Simulation summary

Calculations on rhombohedral KRbSn$_{2}$O$_{3}$ [R$\bar{3}$m, no. 166] with DFT (PBE) yield a cell parameter a of 6.166 Å, a lattice parameter c of 15.12 Å, a calculated density of 4.104 g cm⁻³ and a mean nearest-neighbor separation of 2.362 Å. With rev-vdW-DF2, we obtain for Ag2PdAl [P3m1] (at 2.5 GPa) (remark: doubtful) an avg. Fermi velocity v$_{F}$ of 7.542 10⁵ m/s. With MACE-MPA-0 (machine-learned potential), we obtain for face-centered cubic Au a volume per atom of 18.1 Å³/atom. When it is measured, the volume is 16.96 Å³/atom (diffraction). With DFT (r2SCAN), we obtain for orthorhombic AuSn$_{2}$Sb$_{2}$ [Aea2, no. 41] (+1% equibiaxial strain in (001)) (remark: doubtful: it relaxed to a cell whose proportions differ from the given one's by over 8%) a calculated band-gap energy of 0.00 eV. Calculations on hexagonal Ti$_{3}$Al$_{3}$C$_{5}$ [P6$_{3}$/mmc, no. 194] with PET-OMAD-S (machine-learned potential) (remark: without LO-TO splitting) yield an ω$_{max}$(Γ) of 932 cm⁻¹. Calculations on a sheet of LaOBiS$_{2}$ (ε$_{biax}$ = +0.8% in plane) with HSE06@PBE yield a calculated band-gap energy of 1.33 eV. Calculations on hexagonal NiVS$_{4}$ [P$\bar{6}$m2, no. 187] with PBE+D3(BJ) yield an E$_{form}$ of -0.57 eV per atom. Calculations on orthorhombic InBiGaAlSb$_{4}$ [Ama2, no. 40] with DFT (r2SCAN) yield a calculated density of 5.514 g cm⁻³, a mean nearest-neighbor separation of 2.757 Å, a cell parameter a of 9.085 Å, a b-axis length of 9.081 Å and a lattice parameter c of 13.25 Å. With DFT (PBEsol), we obtain for rock salt NaI a hole effective mass (harmonic mean over directions) of 0.738 m0. With PET-OMat-S (machine-learned potential), we obtain for As2Sb2SeSTe4 [Imm2, orthorhombic] a volume per atom of 27.8 Å³/atom. With DFT (PBE), we obtain for cubic ordered Sc$_{0.25}$Al$_{0.75}$N [Pm$\bar{3}$m, no. 221] (under uniaxial strain of +3% in the [110] direction) a volume per atom of 9.6 Å³/atom. Calculations on hexagonal close-packed Pd ((10$\bar{1}$0) in-plane biaxial strain of +2%, no out-of-plane cell relaxation) with DFT (PBEsol) yield a mean density of states in a window of roughly ±0.2 eV centred on E$_{F}$ of 2.377 states/eV per atom, a total energy per atom referenced to zero strain of 14.61 meV atom⁻¹ and an average in-plane stress (σ$_{xx}$ + σ$_{yy}$)/2 (tensile > 0) of 7.650 GPa.